DFT results

When CeAuSb2 (P4/nmm) is calculated with SCAN, the magnetization M is 0.1 Bohr magnetons per atom. Experimentally, it has a saturation moment per atom of 0.4125 μB (single crystal, in a saturating field, along c, 1.5 K, vibrating sample magnetometry up to 30 T). We ran GGA-PBE on Li2TaNbS6 (R3) (+2% biaxial strain in the (0001) plane, other dimensions held) and found that its hole effective mass (harmonic mean over directions) is 0.838 m0, its strain energy is 5.039 meV/atom and its average in-plane stress (σxx + σyy)/2 (tensile > 0) is 2.103 GPa.